DFT-HSE06 gives perovskite YGaO<sub>3</sub> in Pnma an average volume per atom of 11 Å^3/atom.
DFT-r2SCAN predicts that FeBi in P63/mmc has an average volume per atom of 21 Å^3/atom.
DFT-r2SCAN gives Ca<sub>4</sub>Zn<sub>3</sub>Al in Pmm2 an average volume per atom of 26 Å^3/atom.
DFT-r2SCAN gives Mg6AgGa3 in P21/m an average volume per atom of 19 Å^3/atom.
Experimentally, V3CAs (Cmcm) has a volume of 12.21 Å³/atom (diffraction). r²SCAN+rVV10 predicts that V<sub>3</sub>CAs in Cmcm has an average volume per atom of 12 Å^3/atom.
r²SCAN+rVV10 predicts that Er<sub>2</sub>TeSe<sub>2</sub> in Immm has an average volume per atom of 31 Å^3/atom.
DFT-r2SCAN gives PdAg6 in R-3m an average volume per atom of 17 Å^3/atom.
DFT-r2SCAN gives Fe<sub>3</sub>Co<sub>4</sub>Al in Im-3m an average volume per atom of 11 Å^3/atom.